{"formula": "Ca₃Ag₃BiP₂", "sg": "P6̄", "xc": "PET-MAD-S 1.6 (machine-learned potential)", "volume per atom [Å³ per atom]": 22.0}
{"formula": "PdCu", "sg": "R3̄m", "case": "at 3 GPa", "xc": "BLYP", "volume per atom [Å³ per atom]": 14.3, "experimental value": "PdCu (Pm-3m) at ambient pressure: volume = 13.34 Å³/atom (diffraction)"}
{"formula": "Sc₅OsPd₄", "sg": "P4/mmm", "xc": "AM05", "volume per atom [Å³ per atom]": 17.1}
{"formula": "C4H4Cl2", "sg": "P-1", "case": "at 3 GPa", "xc": "HSE06+D3", "volume per atom [Å³ per atom]": 11.3}
{"formula": "CaCuFeGe₂", "sg": "I4̄m2", "case": "+2.4% biaxial strain in the (001) plane", "xc": "r2SCAN", "remark": "not the ground state", "volume per atom [Å³ per atom]": 17.8}
{"formula": "wurtzite-stannite Cu₂ZnSnS₄", "case": "+2.4% biaxial strain in the (010) plane", "xc": "HSE06", "volume per atom [Å³ per atom]": 20.8, "experimental value": "unstrained Cu2ZnSnS4 (I-4): volume = 20.02 Å³/atom (293 K, diffraction)"}
{"formula": "SrAlB₂O₆", "sg": "R3̄", "xc": "PBEsol", "volume per atom [Å³ per atom]": 10.8}
{"formula": "BiSbO2Se", "sg": "Cmmm", "case": "-2.25% biaxial strain in the (001) plane", "xc": "r2SCAN", "volume per atom [Å³ per atom]": 17.3}
{"formula": "Nb3Te2", "sg": "I4/mmm", "case": "-0.75% uniaxial strain along [110]", "xc": "r2SCAN+D3(BJ)", "volume per atom [Å³ per atom]": 22.1}
{"formula": "SnGe₅Pb₂", "sg": "Pmm2", "xc": "PBEsol", "volume per atom [Å³ per atom]": 28.4}
{"formula": "Tl₄SSe", "sg": "C2/m", "case": "-1.6% biaxial strain in the (010) plane", "xc": "r2SCAN+rVV10", "volume per atom [Å³ per atom]": 30.1}
{"formula": "PbHg₂SeTe₂", "sg": "P3m1", "case": "at 2 GPa", "xc": "r2SCAN", "volume per atom [Å³ per atom]": 35.1}
{"formula": "AlB2-type HfB2", "sg": "P6/mmm", "case": "+1% uniaxial strain along [0001]", "xc": "AM05", "volume per atom [Å³ per atom]": 9.8, "experimental value": "unstrained HfB2 (P6/mmm): volume = 9.90 Å³/atom (diffraction)"}
{"formula": "Mg₂PbZnTe₄", "sg": "Cm", "xc": "PBEsol", "volume per atom [Å³ per atom]": 32.1}
{"formula": "In₃Al₄As₄Bi₃", "sg": "R3m", "case": "at 4 GPa", "xc": "PET-OMat-S (machine-learned potential)", "volume per atom [Å³ per atom]": 28.0}
{"formula": "CuAl₂NSe₂", "sg": "I4̄m2", "xc": "PET-MAD-S 1.6 (machine-learned potential)", "volume per atom [Å³ per atom]": 17.0}
{"formula": "GeSn8C", "sg": "R3m", "xc": "PBEsol", "volume per atom [Å³ per atom]": 29.7}
{"formula": "RbBrCl2", "sg": "R-3m", "case": "+2% biaxial strain in the (0001) plane", "xc": "PET-OMAD-S (machine-learned potential)", "volume per atom [Å³ per atom]": 30.8}
{"formula": "TaNbN2", "sg": "Cm", "case": "at 3 GPa", "xc": "r2SCAN", "volume per atom [Å³ per atom]": 12.9}
{"formula": "MgZn₄STe₄", "sg": "I4̄m2", "xc": "vdW-DF3-opt1", "volume per atom [Å³ per atom]": 27.2}
{"formula": "LaRhNiSnSb", "sg": "P4/nmm", "case": "-3% biaxial strain in the (100) plane", "xc": "PBEsol", "volume per atom [Å³ per atom]": 19.4}
{"formula": "wurtzite ZnTe", "sg": "P63mc", "case": "+2% uniaxial strain along [11-20]", "xc": "r2SCAN", "volume per atom [Å³ per atom]": 28.8, "experimental value": "unstrained ZnTe (P63mc): volume = 27.59 Å³/atom (diffraction)"}
{"formula": "TiAgGe2", "sg": "P4/nmm", "xc": "BEEF-vdW", "volume per atom [Å³ per atom]": 17.1}
{"formula": "CaP2GeO6", "sg": "R-3", "xc": "HSE06", "remark": "doubtful: the cell's symmetry or starting geometry may have kept it from a lower structure", "volume per atom [Å³ per atom]": 14.0}